Calculated properties

crystal, symmetry, system, experiment, theory, remark, result
FeB-type TiSi, Pnma, "(100) surface, 9.8 Å film", -, vdW-DF-C09, -, density of states within about 0.2 eV of the Fermi energy 0.564 states/eV per atom
CdCl2-type NiCl2, R-3m, "sheet, 1 layer", -, PBE+D3(BJ), -, largest local magnetic moment (spin contribution) 1.474 μ_B
Mg2Cu3Zn, R-3m, -, -, PBE, -, density of states within about 0.4 eV of the Fermi energy 0.391 states/eV per atom
WMo2, Fmmm, -, -, r2SCAN, -, density of states within about 0.2 eV of the Fermi energy 0.512 states/eV per atom; mean Fermi velocity ⟨vF⟩ 7.774 10⁵ m/s
TaSi5C6, P3m1, "P_C center (site 1 of 6), 16.7% P", -, PBE, "doubtful: the average over energy may be far from the value at the Fermi level itself, and can even change the other way", density of states within about 0.4 eV of the Fermi energy 0.176 states/eV per atom
SiGe, Cm, "neutral V_Ge center (site 2 of 5), 30-atom cell", -, PBE, -, calculated energy gap between occupied and unoccupied states 0.000 eV
PtPdSi, C2/m, "In_Pd center, 1 in 8", -, PET-OMAD-S (machine-learned potential), doubtful, substitutional energy 2.35 eV
tetrataenite (NiFe), -, -, "Fe0.5Ni0.5 (alloy, Fm-3m): saturation moment per atom 1.65 μB (magnetisation)", PBEsol, -, magnetic moment 1.58 Bohr magnetons per atom
Si2CGe, P3m1, "neutral Si_C center (site 2 of 2), 32-atom cell, from the pure elements", -, PBE, -, formation enthalpy -0.14 eV
VReB4, P-6m2, -, -, r2SCAN+rVV10, -, density of states within about 0.4 eV of the Fermi energy 0.268 states/eV per atom
epsilon-InSe, -, "atomically thin sheet, 2 layers", "InSe (P-6m2): optical gap 1.9 eV (film, 2 layers, 300 K, photoluminescence)", PBE+D3, -, calculated electronic band gap 0.99 eV
t-HfO2(100), -, 5.3 Å film, -, LDA, -, specific surface energy 2.12 J/m2
GeBi2Te4, -, "neutral Te_Bi center in a sheet, 28-atom cell", -, PBE, "doubtful: the moment doesn't fit the electron count, so bands are partly filled on this k-mesh", M_tot per cell 0.556 μ_B; largest local magnetic moment (spin contribution) 0.145 μ_B
Sn2S3Se, Pmc21, "atomically thin sheet, 1 layer", -, LDA, doubtful: it includes the strain energy of another functional's geometry, ΔHf -0.42 eV per atom
Cu4Zr3Pd, Im-3m, -, -, PBEsol, -, ΔHf -0.10 eV per atom
CdMnTe2, Cm, "neutral V_Te center (next to 1 Cd and 3 Mn), 32-atom cell, from the pure elements", -, r2SCAN, doubtful: it includes the strain energy of another functional's geometry, formation enthalpy 3.00 eV